Computed values

BaSrNb2O6 (Fm-3m), at 2.5 GPa
functional: PBEsol
lowest optical phonon at the zone centre (negative if imaginary): 72.38 cm⁻¹

NaYO2 (P63/mmc), -1% uniaxial strain along [11-20]
functional: PBEsol
volume: 13.8 Å³ per atom
measured: unstrained NaYO2 (C2/c): volume 13.62 Å³/atom (diffraction)

Cd4S2SeTe (I-4)
functional: r²SCAN
lowest optical phonon at the zone centre (negative if imaginary): 43.67 cm⁻¹
mean lattice thermal conductivity at 300 K: 5.140 W/(m K)
lattice thermal conductivity across the c axis at 300 K: 5.087 W/(m K)
lattice thermal conductivity along the c axis at 300 K: 5.246 W/(m K)
mean lattice thermal conductivity at 300 K with a single isotope of each element: 5.225 W/(m K)

Pb2SnSTe2 (Imm2)
functional: AM05
volume: 30.2 Å³ per atom

Zn5Se3STe (Cm), -1% biaxial strain in the (001) plane
functional: GLLB-SC
computed band gap: 1.70 eV

Si4As7N (R3)
functional: SCAN
remark: doubtful: it includes the strain energy of another functional's geometry
energy of mixing from SiN2 and SiAs2 in the Pa-3 structure: 172.5 meV/atom

tetragonal SrCuO2
functional: r²SCAN-L
energy of formation: -1.90 eV per atom

LaBN2 (R-3m), -0.75% biaxial strain in the (10-10) plane
functional: vdW-DF-C09
volume: 16.5 Å³ per atom
measured: unstrained LaBN2 (P-1): volume 12.64 Å³/atom (diffraction)

Hf2ZrS4Te2 (P3m1)
functional: r²SCAN+rVV10
energy of formation: -1.57 eV per atom

InCu2SiS4 (I-42m), on the lattice of AuCu2SiS4
functional: HSEsol+SOC
density of states within about 0.2 eV of the Fermi level: 0.217 states/eV per atom

Ag4SiGeTe6 (Cm)
functional: vdW-DF-cx
remark: doubtful: it includes the strain energy of another functional's geometry
energy of mixing from Ag2GeTe3 and Ag2SiTe3 in the Imm2 structure: -1.484 meV/atom

V2Mn3Si (R-3m)
functional: WC
remark: doubtful
net moment: 0.46 μB per atom

SrSi2 (P63/mmc)
functional: OFR2
density of states within about 0.2 eV of the Fermi level: 0.272 states/eV per atom
energy relative to the I41/amd structure: 36.26 meV/atom

AlFeB2O6 (R-3)
functional: r²SCAN
remark: not the ground state; without LO-TO splitting
top optical phonon: 1243 cm⁻¹

KCu3Se2 (P-3m1), on the lattice of RbCu3Se2
functional: HSE06
computed band gap: 2.66 eV

Sc2H2O2SeS (Pm)
functional: r²SCAN
remark: without LO-TO splitting
top optical phonon: 3389 cm⁻¹

LaRhTe (F-43m)
functional: r²SCAN+SOC
computed smallest direct gap: 1.072 eV

K3NaN4Cl2 (Cm)
functional: r²SCAN
volume: 21.7 Å³ per atom

AgCuAl2S4 (I-42m)
functional: PBEsol
volume: 19.3 Å³ per atom

Ir2In2B (Immm)
functional: PET-MAD-S 1.6 (machine-learned potential)
volume: 15.8 Å³ per atom

In2GaN3 (P-3m1), +1.5% uniaxial strain along [0001]
functional: r²SCAN
mean transverse strain: -0.279 %

Zr3RhNi2 (P4/mmm)
functional: SevenNet-l3i5 (machine-learned potential)
elastic constant C44: 27.35 GPa
Poisson's ratio (Hill average): 0.428
longitudinal speed of sound in a polycrystal: 4.955 km/s
transverse speed of sound in a polycrystal: 1.758 km/s
elastic Debye temperature: 230.5 K

Ga2InNAs2 (Cm)
functional: SOGGA11
volume: 19.9 Å³ per atom

ZrS2 (P63mc), on the lattice of VS2
functional: LDA
density of states within about 0.2 eV of the Fermi level: 0.308 states/eV per atom